First-principles data

At the LDA level, SnSeTe (P-3m1, trigonal) (-3% equibiaxial strain in (0001)) shows an atomic volume of 26.2 A^3/atom.
At the optB88-vdW level, MgPb2I6 (C2/m, monoclinic) (-3% [010] uniaxial strain) shows an atomic volume of 40.7 A^3/atom.
At the HSE06 level, Y2CoRu3P4 (C222, orthorhombic) shows an atomic volume of 14.8 A^3/atom.
At the PBEsol level, ZrAl3-type Pd3In (-2% equibiaxial strain in (100)) shows an atomic volume of 15.4 A^3/atom.
At the MS-B86bl level, BaSrAlGe (Amm2, orthorhombic) shows an atomic volume of 34.2 A^3/atom.
According to PET-MAD-S 1.6 (machine-learned potential), Ga3Al2P2N3 (R3m) has an atomic volume of 14.3 A^3/atom.
At the r²SCAN+D3(BJ) level, GeSe2 (C222_1, orthorhombic) shows an atomic volume of 29.6 A^3/atom.
At the HSE06 level, CdPbO3 (R-3, rhombohedral) shows an atomic volume of 13.9 A^3/atom.
According to r²SCAN, Ga2AlPN2 (P3m1, trigonal) has an atomic volume of 14.0 A^3/atom.
According to PBEsol, TiAl3-type VPd3 has an atomic volume of 14.0 A^3/atom. In experiments on VPd3 (I4/mmm), the volume is 14.34 Å³/atom (diffraction).
At the r²SCAN+D3(BJ) level, ordered BaI0.5Br1.5 (P-4m2, tetragonal) shows an atomic volume of 40.1 A^3/atom.
According to PET-MAD-S 1.6 (machine-learned potential), W2MoPd (P4/mmm, tetragonal) has an atomic volume of 15.6 A^3/atom.
At the PBEsol level, AlSiP (P3m1) (-1.5% uniaxial strain along [0001]) shows an atomic volume of 20.2 A^3/atom.
At the PBEsol level, Ni6SiSb (P4/mmm) shows an atomic volume of 11.4 A^3/atom.
At the PET-MAD-S 1.6 (machine-learned potential) level, Mg2Si (Fm-3m) (-1% biaxial strain in the (001) plane) shows an atomic volume of 20.8 A^3/atom. Experiment gives unstrained Mg2Si (Fm-3m) a volume of 21.22 Å³/atom (diffraction).
According to HSE06, Cs2AlVTe4 (C2, monoclinic) has an atomic volume of 43.0 A^3/atom.